DFT results

| Crystal | Space group | Case | Method | Remark | Result | experiment |
|---|---|---|---|---|---|---|
| NbHfCN | P3m1 | - | GGA-PBE | - | electronic density of states near the Fermi level (within about 0.4 eV) 0.197 states/eV per atom | - |
| Ni₄ZrSrP₄ | C2/m | neutral O at an interstitial site (Oᵢ), 30-atom cell | r²SCAN | - | electronic density of states near the Fermi level (within about 0.4 eV) 0.339 states/eV per atom | - |
| Si₂CGe | P3m1 | - | PBE+D3 | - | electronic density of states near the Fermi level (within about 0.4 eV) 0.129 states/eV per atom | - |
| ordered Sn₀.₅Ge₀.₅ | Fmmm | substitutional Zn on the Ge site (Zn_Ge), under +3% of biaxial strain in the (001) plane, 4.17% Zn | LDA | - | electronic density of states near the Fermi level (within about 0.4 eV) 0.499 states/eV per atom | - |
| LuAu3Al7 | R-3c | Cd substituting for Au, 1 in 12 | GGA-PBE | - | electronic density of states near the Fermi level (within about 0.4 eV) 0.179 states/eV per atom | - |
| GaMg₂Li | Fm3̄m | neutral Li vacancy (V_Li), 32-atom cell | LDA | - | electronic density of states near the Fermi level (within about 0.4 eV) 0.210 states/eV per atom | - |
| MoTaSe₄ | P6̄m2 | substitutional Te on the Se site (Te_Se) (next to 3 Ta), 1 in 16 | r2SCAN+D3(BJ) | doubtful | electronic density of states near the Fermi level (within about 0.4 eV) 0.300 states/eV per atom | - |
| Sn₂S₂SeTe | P3m1 | substitutional Sb on the Te site (Sb_Te), 1 in 4 | PBE+D3(BJ) | - | electronic density of states near the Fermi level (within about 0.4 eV) 0.256 states/eV per atom | - |
| Re₃MoS₄Te₄ | R3m | substitutional As on the Te site (As_Te) (next to 3 Re), 1 in 8 | GGA-PBE | doubtful: the average over energy may be far from the value at the Fermi level itself, and can even change the other way | electronic density of states near the Fermi level (within about 0.4 eV) 0.237 states/eV per atom | - |
| Si5C3Ge2 | Cm | - | GGA-PBE | - | electronic density of states near the Fermi level (within about 0.4 eV) 0.224 states/eV per atom | - |
| Nb₃CN₂ | P6̄m2 | neutral C vacancy (V_C), 24-atom cell | r2SCAN+D3(BJ) | - | electronic density of states near the Fermi level (within about 0.4 eV) 0.294 states/eV per atom | - |
| MoW₂N₃ | P3m1 | substitutional In on the Mo site (In_Mo) (site 2 of 2), 1 in 8 | r²SCAN | - | electronic density of states near the Fermi level (within about 0.4 eV) 0.589 states/eV per atom | - |
| RhLaAs | I4₁md | - | revTPSS | - | electronic density of states near the Fermi level (within about 0.4 eV) 0.590 states/eV per atom | - |
| RuMoV₂ | Fm3̄m | neutral Ru vacancy (Vac_Ru), 32-atom cell | LDA | - | electronic density of states near the Fermi level (within about 0.4 eV) 0.694 states/eV per atom | - |
| NbC | I4/mmm | substitutional Ta on the Nb site (Ta_Nb), under -0.8% of biaxial strain in the (001) plane, 1 in 16 | rev-vdW-DF2 | - | electronic density of states near the Fermi level (within about 0.4 eV) 0.350 states/eV per atom | - |
| Ga₂InAsSb₂ | P3m1 | substitutional Se on the Sb site (Se_Sb) (next to 1 Ga and 3 In), 1 in 8 | BLYP | - | electronic density of states near the Fermi level (within about 0.4 eV) 0.110 states/eV per atom | - |
| Cr₂CuSe₄ | Fd3̄m | - | GGA-PBEsol | - | electronic density of states near the Fermi level (within about 0.4 eV) 0.313 states/eV per atom; degree of spin polarisation around EF 66.75 %; largest on-site spin moment 3.042 μ_B | ordered moment = 2.81 μB (for Cr, neutron diffraction) |
| TiNb₃Ta₂C₆ | Pm | substitutional Cl on the C site (Cl_C) (next to 1 Nb, 4 Ta and 1 Ti), 16.7% Cl | GGA-PBE | - | electronic density of states near the Fermi level (within about 0.4 eV) 0.433 states/eV per atom | - |
| MoReS2Te2 | Imm2 | - | PW91+SOC | doubtful: the average over energy may be far from the value at the Fermi level itself, and can even change the other way | electronic density of states near the Fermi level (within about 0.4 eV) 0.404 states/eV per atom | - |
| Nb₃AsP₂ | Imm2 | - | GGA-PBEsol | - | electronic density of states near the Fermi level (within about 0.4 eV) 0.265 states/eV per atom | - |
| LuSc7Te | P-6 | - | GGA-PBE | - | electronic density of states near the Fermi level (within about 0.4 eV) 1.185 states/eV per atom; highest phonon frequency at q = 0 for the cell used in the calculation 235.3 1/cm; formation energy referenced to the P6̄2m phases of Lu₈Te and Sc₈Te 10.65 meV per atom | - |
| ZrHfCN | P4/mmm | neutral Zr vacancy (V_Zr), 32-atom cell | GGA-PBE | - | electronic density of states near the Fermi level (within about 0.4 eV) 0.230 states/eV per atom | - |
| CoNiB2 | Amm2 | C substituting for B (next to 2 B), 25% C | TPSS | doubtful: the average over energy may be far from the value at the Fermi level itself, and can even change the other way | electronic density of states near the Fermi level (within about 0.4 eV) 0.471 states/eV per atom | - |
| Ti2WMoAl12 | I4/mmm | neutral Ti vacancy, 32-atom cell | revTPSS | - | electronic density of states near the Fermi level (within about 0.4 eV) 0.384 states/eV per atom | - |
| NbWSe2Te2 | P3m1 | As substituting for Se (next to 3 Nb), 12.5% As | rev-vdW-DF2 | doubtful: the average over energy may be far from the value at the Fermi level itself, and can even change the other way | electronic density of states near the Fermi level (within about 0.4 eV) 0.472 states/eV per atom | - |
| ordered MoSe₀.₅Te₁.₅ | P2₁/m | neutral Te vacancy (V_Te) (site 3 of 3), 24-atom cell | vdW-DF2 | - | electronic density of states near the Fermi level (within about 0.4 eV) 0.408 states/eV per atom | - |
| TaTiCN | R3m | substitutional O on the N site (O_N), 14.3% O | r²SCAN | doubtful: the average over energy may be far from the value at the Fermi level itself, and can even change the other way | electronic density of states near the Fermi level (within about 0.4 eV) 0.330 states/eV per atom | - |
| TiHfS₂Se₂ | Pm | - | rev-vdW-DF2 | doubtful: the average over energy may be far from the value at the Fermi level itself, and can even change the other way | electronic density of states near the Fermi level (within about 0.4 eV) 0.190 states/eV per atom | - |
| face-centered cubic Pd | - | - | PBE+SOC | doubtful | electronic density of states near the Fermi level (within about 0.4 eV) 1.588 states/eV per atom | - |
| RuCuAl4 | R-3m | neutral Cu vacancy, 24-atom cell | rev-vdW-DF2 | - | electronic density of states near the Fermi level (within about 0.4 eV) 0.388 states/eV per atom | - |
| Zr3Ta4C7 | C2/m | P substituting for C (next to 6 Ta), 4.76% P | GGA-PBEsol | - | electronic density of states near the Fermi level (within about 0.4 eV) 0.292 states/eV per atom | - |
| ordered Sn₀.₁₂₅Ge₀.₆₂₅Si₀.₂₅ | P3m1 | - | AM05 | - | electronic density of states near the Fermi level (within about 0.4 eV) 0.068 states/eV per atom | - |